NiSb2 in Pnnm by r2SCAN meta-GGA → volume 21.1 Å³/atom; vs experiment: volume = 19.00 Å³/atom (diffraction)
TiSnO4 in I-4m2, +3% biaxial strain in the (001) plane by rigid-ion Morse (force field) → volume 12.7 Å³/atom
PbSn3Se3S in Amm2, orthorhombic by r2SCAN meta-GGA → formation energy -0.48 eV/atom
InGaSeTe in P3m1, trigonal by r2SCAN+D4+SOC → volume 30.3 Å³/atom
AlGa3O4 in C2, monoclinic by DFT (PBEsol) → transverse speed of sound in a polycrystal 3.334 km/s, elastic Debye temperature 467.3 K
TiMoPtAl5 in Pmm2, orthorhombic by PET-OMat-S (machine-learned potential) → volume 15.4 Å³/atom
VRh in Cmmm, orthorhombic, under uniaxial strain of +0.8% in the [001] direction by SevenNet-l3i5 (machine-learned potential) → energy relative to the unstrained cell 0.402 meV/atom, uniaxial stress, positive in tension 1.163 GPa
Heusler MgNi2In by TM → formation energy -0.20 eV/atom